* Y₃PdZn₂ in P4/mmm, no. 123, +2.4% [001] uniaxial strain: GGA-PBEsol volume 22 Å³/atom
* TaCo₂ in Fd3̄m, no. 227, under 3 GPa: rev-vdW-DF2 magnetic moment 0.1 μB/atom
* Ag₄Pt in R3̄m, no. 166: MACE-MPA-0 (machine-learned potential) shear modulus (Hill average) 35.35 GPa, Young's modulus (Hill average) 95.71 GPa, elastic constant C11 181.6 GPa, elastic constant C12 86.75 GPa, elastic constant C13 69.13 GPa, elastic constant C33 170.3 GPa
* laitakarite (Bi4Se3) in R-3m, -2.4% uniaxial strain along [0001]: PET-OMat-S+D3(BJ) (machine-learned potential) volume 30 Å³/atom [measured: unstrained Bi4Se3 (R-3m): volume = 30.08 Å³/atom (diffraction)]
* Ga₂AlNAs₂ in P3̄m1, no. 164, cell parameters taken from In₂AlNAs₂: HSE06 density of states within about 0.2 eV of the Fermi level 0.310 states/eV per atom
* MgGeAs₂ in I4̄2d, no. 122, under 2 GPa: WC hole mass (harmonic mean over directions) 0.136 m_e
* RaSr₂PdO₅ in Immm, no. 71: GGA-PBEsol formation energy -2.1 eV/atom
* γ-CsPbI₃, biaxially strained by +0.75% in the (001) plane: M06-SX computed smallest direct gap 3.526 eV
* Fe4GaAl5 in P4/mmm, no spin: GGA-PBEsol density of states within about 0.4 eV of the Fermi level 0.927 states/eV per atom, energy relative to the ferromagnetic start 18.94 meV per Fe atom
* VHf2TaSi4 in Pmmm: PET-OMAD-S (machine-learned potential) lowest optical phonon at the zone centre (negative if imaginary) -81.58 cm⁻¹
* Cu₂CoSnS₄ in Fmm2, no. 42: MACE-MPA-0 (machine-learned potential) volume 19 Å³/atom [measured: Cu2CoSnS4 (I-42m): volume = 19.63 Å³/atom (diffraction)]
* hexagonal Ni₂In: PBEsol+SOC density of states within about 0.2 eV of the Fermi level 0.693 states/eV per atom
* Au₂CuSn₄ in R3̄m, no. 166: optB88-vdW (remark: doubtful: it includes the strain energy of another functional's geometry) formation energy -0.1 eV/atom
* SrAg₂Al₃ in P6/mmm, no. 191: GGA-PBEsol lowest optical phonon at the zone centre (negative if imaginary) 97.12 cm⁻¹
* YLuH₂O₂S₂ in Pm, no. 6: HSE06+BSE (remark: doubtful) binding energy of the lowest direct exciton 0.524 eV
* RbPbBi in P6₃mc, no. 186: GGA-PBEsol shear modulus (Hill average) 9.65 GPa, Young's modulus (Hill average) 24.73 GPa, elastic constant C11 33.01 GPa, elastic constant C12 15.42 GPa, elastic constant C13 12.42 GPa
* CS₂ in C2/c, no. 15: r2SCAN+D3(BJ) shear modulus (Hill average) 3.31 GPa, Young's modulus (Hill average) 8.41 GPa
* Mg₃Zn₃S₂Se₄ in Cm, no. 8: GGA-PBEsol electron effective mass 0.16 m_e
* NaYSSe in R3m, no. 160: HSE06 volume 24 Å³/atom
* ordered Cd₂Sn₀.₅Si₀.₅O₄ in P3m1, no. 156: SevenNet-l3i5+D3(BJ) (machine-learned potential) shear modulus (Hill average) 18.80 GPa, Young's modulus (Hill average) 52.84 GPa, elastic constant C11 99.93 GPa, elastic constant C12 76.99 GPa, elastic constant C13 79.68 GPa, elastic constant C33 211.5 GPa
* Nb₃AlN in Cmcm, no. 63: HSEsol computed band gap 0.0 eV
* Fe2TeSeS2 in Pm, at 12 GPa: r²SCAN density of states within about 0.2 eV of the Fermi level 0.075 states/eV per atom
* Ti₅Mo₃ in P4/mmm, no. 123, -0.75% [001] uniaxial strain: LAK density of states within about 0.2 eV of the Fermi level 1.475 states/eV per atom
* Ga₇As₃Sb₄ in R3, no. 146: PET-MAD-S 1.6 (machine-learned potential) bulk modulus 55 GPa